LDA (VWN) predicts that CuPt-ordered InGaAs2 (R3m) (remark: doubtful: it includes the strain energy of another functional's geometry) has an energy relative to the P3m1 structure of -13.50 meV/atom.
MACE-MPA-0 (machine-learned potential) gives WMoIr2O8 (Pmmm) (remark: doubtful: it relaxed to a cell whose proportions differ from the given one's by over 8%) a volume of 12 Å³ per atom.
GFN1-xTB (tight binding) gives alpha-Ga2O3 (R-3c) (+1.5% uniaxial strain along [1-100], other dimensions held) an energy relative to the unstrained cell of 1.530 meV/atom and a uniaxial stress, positive in tension of 3.060 GPa.
r2SCAN gives Fe3Ag2TeO8 (P-1) a largest spin moment on one atom of 4.040 μB.
BLYP gives Hf4Sn2SiGeO16 (Pmmm) (+1% uniaxial strain along [010]) an electron effective mass of 0.36 electron masses.
PET-MAD-S 1.6 (machine-learned potential) gives Ga2NP (P-4m2) (-2.4% uniaxial strain along [100]) a lowest optical phonon at the zone centre (negative if imaginary) of 134.0 cm⁻¹.
PBE gives Sr2TiRuO6 (I4/m) (-3.6% biaxial strain in the (100) plane, other dimensions held) a mean distance to the nearest neighbour of 2.053 Å, a shortest distance from O to its first shell of neighbours of 1.893 Å and a longest distance from O to its first shell of neighbours of 1.955 Å.
HSE06 predicts that Cs3CuO (P63/mmc) has a calculated smallest direct gap of 2.455 eV.
PET-OMAD-S (machine-learned potential) gives Co3Sn3Si (Cm) (+1% biaxial strain in the (001) plane) a volume of 16 Å³ per atom.
revPBE+D3(BJ)-ATM predicts that ScInN2 (P3m1) (-2% biaxial strain in the (0001) plane) (remark: without LO-TO splitting) has a highest zone-center phonon of 585 cm⁻¹.
PBEsol predicts that Cs2Pb2Br5I (Cmmm) has a formation energy of -1.4 eV per atom.
EAM (force field) gives FeCoNi2 (Pmm2) (remark: without LO-TO splitting) a highest zone-center phonon of 311 cm⁻¹.
When WS2 (R3m) is measured, the volume is 17.74 Å³/atom (diffraction). LDA predicts that rhombohedral WS2 has a volume of 17 Å³ per atom.
GLLB-SC predicts that Zn4S3Te (Cm) (at 2 GPa) has a calculated smallest direct gap of 1.691 eV.
r2SCAN gives Ba3ZrSn2O9 (Cmmm) a volume of 14 Å³ per atom.
LDA predicts that CoNi3Si8 (P4/mmm) (+3.38% shear strain between [110] and [001]) has a density of states within about 0.4 eV of the Fermi level of 0.197 states/eV per atom, an energy relative to the unstrained cell of 5.082 meV/atom and a shear stress of 3.867 GPa.
Experiment gives SrSb2O6 (P-31m) a band gap of 5.0 eV (powder, optical). PBE0@PBE gives PbSb2O6-type SrSb2O6 (P-31m) a calculated band gap of 5.2 eV.
r2SCAN gives In3AlN4 (Pm) (+3% biaxial strain in the (001) plane, other dimensions held) a mean distance to the nearest neighbour of 2.059 Å, a shortest distance from N to its first shell of neighbours of 1.927 Å and a longest distance from N to its first shell of neighbours of 2.267 Å.
When AlN (F-43m) is measured, the highest zone-centre phonon is 646 cm⁻¹ (film, infrared spectroscopic ellipsometry). revPBE gives AlN (remark: without LO-TO splitting) a highest zone-center phonon of 700 cm⁻¹.
PBE gives Co3Ni2Si10 (C2/m) (+1.2% biaxial strain in the (001) plane) a volume of 13 Å³ per atom.
PET-MAD-S 1.6 (machine-learned potential) predicts that Mg2AgCd (Fm-3m) (+1% uniaxial strain along [111]) has a volume of 19 Å³ per atom.
LDA predicts that Hf2NbCr2N5 (R3m) (-2% biaxial strain in the (0001) plane) has a magnetic moment of 0.4 μB per atom.
PBE gives CSi3 (P-4m2) (+6.75% shear strain between [100] and [001]) a density of states at the Fermi level of 0.132 states/eV per atom, an energy relative to the unstrained cell of 23.64 meV/atom and a shear stress of 7.459 GPa.
PBE gives a sheet of InTaS2Se2 (remark: doubtful) an ionization energy of 5.6 eV.